DFT results

In2CuSn (Fm-3m) | PBE (remark: doubtful) | density of states within about 0.2 eV of the Fermi level: 0.545 states/eV per atom | mean Fermi velocity: 8.027 10⁵ m/s
Nb3Sn (Pm-3m) | PBE | density of states within about 0.2 eV of the Fermi level: 1.035 states/eV per atom
SrNbO3 (Imma) | r2SCAN | density of states within about 0.2 eV of the Fermi level: 0.245 states/eV per atom
Ti3Nb2CN4 (R3m) | PBEsol | density of states within about 0.2 eV of the Fermi level: 0.364 states/eV per atom
TiCrC2 (R-3m), +2% uniaxial strain along [11-20] | PBE (remark: doubtful) | density of states within about 0.2 eV of the Fermi level: 0.547 states/eV per atom | mean Fermi velocity: 2.647 10⁵ m/s | energy relative to the unstrained cell: 5.100 meV/atom | uniaxial stress, positive in tension: 8.655 GPa
ZrWSiN (R3m) | LDA | density of states within about 0.2 eV of the Fermi level: 0.613 states/eV per atom | mean Fermi velocity: 3.559 10⁵ m/s
Ge6O (P-31m), pressurized to 10 GPa | r2SCAN (remark: doubtful: the k-mesh, or the interpolation on it, may be too coarse) | density of states within about 0.2 eV of the Fermi level: 0.417 states/eV per atom
ordered PbSi1.5Ge2.5 (I-4m2), fixed Sn2Si3Ge5 cell | PBEsol | density of states within about 0.2 eV of the Fermi level: 0.084 states/eV per atom
rock-salt ZrN (Fm-3m) | optB88-vdW | density of states within about 0.2 eV of the Fermi level: 0.339 states/eV per atom | mean Fermi velocity: 10.09 10⁵ m/s | shear modulus (Hill average): 146.7 GPa | Young's modulus (Hill average): 369.0 GPa | elastic constant C11: 534.2 GPa | elastic constant C12: 113.2 GPa; vs measured: shear modulus = 153 GPa (rock salt, average shear modulus), Young's modulus = 510 GPa (fcc), C11 = 471 GPa (295 K, neutron scattering), C12 = 88 GPa (rock salt)
Hf3Ti3N4 (R32) | r2SCAN | density of states within about 0.2 eV of the Fermi level: 0.393 states/eV per atom
Mo5Ni (Cmmm), pressurized to 7.5 GPa | PBEsol | density of states within about 0.2 eV of the Fermi level: 0.987 states/eV per atom
CdTaSb2 (P3m1) | PBEsol | density of states within about 0.2 eV of the Fermi level: 0.882 states/eV per atom | mean Fermi velocity: 1.666 10⁵ m/s